formula & space group & case & method & remark & result & expt. \\
\hline
ordered Sn$_{0.1}$Ge$_{0.1}$Si$_{0.8}$C & #6 & +3.6% shear deformation between [001] and [010] & GLLB-SC & - & mean electron effective mass 0.34 electron masses & - \\
Pb2SeTe & P3m1 & - & PBEsol0 & - & computed smallest direct gap 1.964 eV & PbSe0.5Te0.5 (alloy, Fm-3m): band gap 0.3 eV (300 K, optical gap) \\
tetragonal perovskite BaTiO$_3$ & - & - & rigid-ion Morse (force field) & doubtful; without LO-TO splitting & highest zone-center phonon frequency 644 cm⁻¹ & highest zone-centre phonon 515 cm⁻¹ (single crystal, Raman) \\
HfGeO4 & I-4m2 & - & PET-OMat-S (machine-learned potential) & - & shear modulus (Hill average) 57.78 GPa; Young's modulus (Hill average) 156.1 GPa; elastic constant C11 299.9 GPa; elastic constant C12 101.8 GPa; elastic constant C13 131.8 GPa; elastic constant C33 236.9 GPa & - \\
Zr$_2$Ni & #140 & 6 GPa & optB88-vdW & - & volume 17.4 Å³ per atom & Zr2Ni (I4/mcm) at ambient pressure: volume 18.32 Å³/atom (diffraction) \\
WSSe & #187 & (0001) in-plane biaxial strain of -3%, no out-of-plane cell relaxation & PBE+D3(BJ) & - & lowest optical phonon at the zone centre (negative if imaginary) 32.64 cm⁻¹; mean electronic relative permittivity 12.95; long-wavelength refractive index (mean over directions) 3.599 & - \\
β1-NiZn & - & +1% [110] uniaxial strain & WC & - & volume 11.6 Å³ per atom & unstrained NiZn (P4/mmm): volume 12.19 Å³/atom (diffraction) \\
MgO & #136 & +2% [001] uniaxial strain & LAK & - & mean electron effective mass 0.38 electron masses & - \\